crystal, symmetry, case, theory, cell volume per atom [Å^3/atom], experimental value
Na2AlBSe4, I-4, -, r2SCAN, 23, -
IF5, Cmc21, at 1 GPa, PET-OMAD-S+D3(BJ) (machine-learned potential), 15, IF5 (C2/c) at ambient pressure: volume = 15.91 Å³/atom (diffraction)
trigonal Si₉C₇, P3m1, -, r²SCAN+rVV10, 11, -
tetragonal La₂AsN, P4/mmm, -, r²SCAN+D3(BJ), 24, -